CdSiP$_{2}$ chalcopyrite (uniaxially strained by -2.4% along [110]) was studied in evGW0@PBEsol, where its calculated band gap equals 1.98 eV. Experimentally, unstrained CdSiP2 (I-42d) has a band gap of 2.2 eV.

cubic Ba2 Mg1 O6 Se1 (space group Fm-3m, cubic) was studied in LDA, where its reflectance at 589 nm equals 14.65 %, its refractive index at 589 nm equals 2.215, its extinction coefficient at 589 nm equals 0.211, its refractive index at 193 nm equals 2.461 and its extinction coefficient at 193 nm equals 0.433.

HgAl4P4Te (space group R3m) was studied in r²SCAN, where its calculated smallest direct gap equals 0.912 eV.

Within AM05, trigonal Co1 Ir1 O6 Pb1 (space group P-31m, trigonal) is found to have a net moment of 0.04 μB/atom.

Within PBEsol, orthorhombic Ba1 Se1 Sr3 Te3 (space group Amm2, orthorhombic) (+2% (010) biaxial strain) (remark: doubtful) is found to have a mean electron mass of 0.36 m_e.

AgCu4NiSn2 (space group Pm) (+1% biaxial strain in the (010) plane) was studied in r²SCAN+rVV10, where its density of states within about 0.2 eV of the Fermi level equals 0.374 states/eV per atom.

Within r²SCAN, La3Cu4Ga4 (space group I-43m) is found to have a density of states within about 0.4 eV of the Fermi level of 0.440 states/eV per atom.

Within HSE03, cubic Ba1 Cr1 O6 Sn1 Sr1 (space group F-43m, cubic) is found to have a calculated band gap of 0.00 eV.

rhombohedral As1 Ga1 Ni2 O6 (space group R3, rhombohedral) was studied in PBEsol, where its shear modulus (Hill average) equals 84.75 GPa, its Young's modulus (Hill average) equals 223.1 GPa, its elastic constant C11 equals 343.2 GPa, its elastic constant C12 equals 161.7 GPa and its elastic constant C13 equals 132.7 GPa.

tetragonal Cd2 Ga1 Li1 Te4 (space group I-42m, tetragonal) (at the lattice parameters of LiCd$_{2}$InTe$_{4}$) was studied in HSE06, where its calculated band gap equals 1.95 eV.

Within HSE06, tetragonal Al2 In1 (space group I4/mmm, tetragonal) (remark: doubtful: it relaxed to a cell whose proportions differ from the given one's by over 8%) is found to have a volume of 19.8 Å³/atom.

Within PET-OMAD-S (machine-learned potential), MgHg2Be2Se5 (space group I-4m2) is found to have a volume of 23.0 Å³/atom.